Calculated properties

compound  space group  system  functional  remark  result  experiment
L21 MnFe₂Si  -  +1.5% axial strain along [001] at fixed cross-section  HSE06  doubtful  energy relative to the unstrained cell -14.36 meV/atom; uniaxial stress, positive in tension -6.377 GPa  -
Cs₂NaInH₆  Fm3̄m, no. 225  pressure: 3 GPa  GW (G0W0 from HSE06)  -  computed band gap 3.6 eV  -
TiMo2Ga9  Fmmm  -  vdW-DF3-opt1  -  computed band gap 0.0 eV  -
CsBrCl₂  R3̄m, no. 166  -  PBEsol  -  volume 32 Å³/atom  -
Ta₂AlC MAX phase  P6₃/mmc, no. 194  -  r2SCAN  -  resistivity from phonons at 300 K (in the basal plane) 9.912 μΩ cm; resistivity from phonons at 300 K (along c) 53.67 μΩ cm; electron-phonon coupling constant λ 0.320; electrons' mean free path at 300 K 10.65 nm  resistivity 25.6 μΩ cm (ceramic)
ordered Ge₀.₅Sn₀.₅  Pmma, no. 51  -  r2SCAN  -  density of states within about 0.2 eV of the Fermi level 0.063 states/eV per atom; shear modulus (Hill average) 33.46 GPa; Young's modulus (Hill average) 83.11 GPa; Poisson's ratio (Hill average) 0.242; Vickers hardness (empirical estimate) 5.052 GPa; longitudinal speed of sound in a polycrystal 4.225 km/s  -
tetragonal VIr  -  applied [110]–[001] shear of +1.8%  r2SCAN  -  mean distance to the nearest neighbour 2.633 Å; shortest distance from Ir to its first shell of neighbours 2.633 Å; longest distance from Ir to its first shell of neighbours 2.738 Å  -
MgScInS4  Imma  -  PBEsol  -  bulk modulus 75 GPa  -
Ag₂HgSiSe₃Te  Cm, no. 8  -  r2SCAN  -  shortest distance from Se to its first shell of neighbours 2.285 Å; longest distance from Se to its first shell of neighbours 2.775 Å  -
ZnO  -  -  PET-OMat-S (machine-learned potential)  -  volume 12 Å³/atom  volume 11.90 Å³/atom (293 K, diffraction)
InAl₂Sb₃  I4̄m2, no. 119  -  LDA  -  volume 30 Å³/atom  -
Nb₅Ni  Cmmm, no. 65  -  PET-MAD-S 1.6 (machine-learned potential)  -  volume 17 Å³/atom  Nb5Ni (Fd-3m): volume 16.44 Å³/atom (diffraction)
TiMo₂Co  Imm2, no. 44  -  EAM (force field)  without LO-TO splitting  highest zone-center phonon 300 cm-1  -
W₃Te₂S₄  P1, no. 1  -  LAK  doubtful: it includes the strain energy of another functional's geometry  formation energy -0.6 eV/atom  -
RhNiMg₂  P4/mmm, no. 123  -  HSE06  -  bulk modulus 112 GPa  -
W3Te5Se  Cm  -  optB88-vdW  -  volume 26 Å³/atom  -
LaCuO₃  R3̄c, no. 167  -  LDA (VWN)  -  density of states within about 0.4 eV of the Fermi level 0.267 states/eV per atom  -
ordered Sc₀.₅Al₀.₅N  P3m1, no. 156  -  r2SCAN0  -  computed band gap 5.6 eV  -
KNaZrCl₆  I4̄, no. 82  -  MS-PBEl  doubtful: it relaxed to a cell whose proportions differ from the given one's by over 8%  formation energy -1.9 eV/atom  -
Y₃ZnGa₃Ge₂  P6̄2m, no. 189  -  MACE-MPA-0 (machine-learned potential)  without LO-TO splitting  highest zone-center phonon 185 cm-1  -
ordered Cs₀.₅Rb₀.₅SrAs  P4mm, no. 99  -  PBEsol+D3  -  formation energy -1.0 eV/atom  -
ScVO₄  P2/c, no. 13  -  PET-OMAD-S (machine-learned potential)  without LO-TO splitting  highest zone-center phonon 838 cm-1  ScVO4 (I41/a): highest zone-centre phonon 826.1 cm⁻¹ (powder, Raman)
antiperovskite La₃AlC  -  -  HISS  -  computed band gap 0.0 eV  -
Ba₃PtO₄  I4/mmm, no. 139  under biaxial strain of +1% in the (001) plane  r2SCAN  -  energy relative to the unstrained cell 3.403 meV/atom; mean in-plane stress, positive in tension 2.951 GPa  -
Rb2MgO2  Ibam  -  r2SCANh  -  computed smallest direct gap 4.368 eV  -
AuCu5  P-62m  -  AM05  -  computed band gap 0.0 eV  -
ordered PbCdSe₀.₅S₀.₅Te  Pm, no. 6  -  r2SCAN+rVV10  -  hole mass (harmonic mean over directions) 0.472 m_e  -
BiGaO3  Cm  -  LDA  doubtful: the cell is unstable against strain in DFT  bulk modulus 124 GPa  -
BaIrNiCu  R3m  -  r2SCAN  -  volume 21 Å³/atom  -
SnCO2Cl  C2/m  -  PBEsol  -  lowest optical phonon at the zone centre (negative if imaginary) 41.97 cm⁻¹; mean electronic relative permittivity 4.395; long-wavelength refractive index (mean over directions) 2.096  -
AlGaSSe₂  R3m, no. 160  -  HSE06+D3  -  computed band gap 2.6 eV  -
Be₃Sb₂  P3̄m1, no. 164  -  PBEsol  -  density of states within about 0.2 eV of the Fermi level 0.204 states/eV per atom  -